Formula & Space group & Theory & Result & experiment \\
\hline
tetragonal Na2CuBN2 & I4/mmm & HSE & electronic part of the relative permittivity (εel) 4.09; frequency of the softest optical mode at the Brillouin-zone center 144 cm^-1; maximum phonon frequency ω_max at Γ (with NAC) 1881 cm^-1 & - \\
orthorhombic Cs2HfO3 & Cmcm & r²SCAN & electronic part of the relative permittivity (εel) 3.28; frequency of the softest optical mode at the Brillouin-zone center 44 cm^-1; maximum phonon frequency ω_max at Γ (with NAC) 720 cm^-1 & - \\
orthorhombic AlPO4 & C222_1 & r²SCAN & electronic part of the relative permittivity (εel) 2.23 & AlPO4 (P3221): electronic permittivity 2.32 (in the basal plane, optical value quoted from Weber's handbook) \\
orthorhombic PbIF & Pnma & r²SCAN & electronic part of the relative permittivity (εel) 5.50 & - \\